Simulation summary

[GFN1-xTB (tight binding)] 2H-WSe₂ [P6₃/mmc, no. 194]: hole eff. mass (directional harmonic avg.) = 0.771 m0, polycrystalline shear modulus in the Voigt-Reuss-Hill approximation = 40.04 GPa, polycrystalline Young's modulus (Hill) = 96.66 GPa, elastic modulus C11 = 183.2 GPa, elastic modulus C12 = 24.11 GPa [experiment: WSe2 (P63/mmc): Young's modulus 258.6 GPa (monolayer); WSe2 (monolayer, P63/mmc): hole mass 0.45 m_e (monolayer, temperature dependence of Shubnikov-de Haas oscillation amplitude)]
[rev-vdW-DF2] Pb2ZnI6 [P3m1]: E_form = -0.83 eV/atom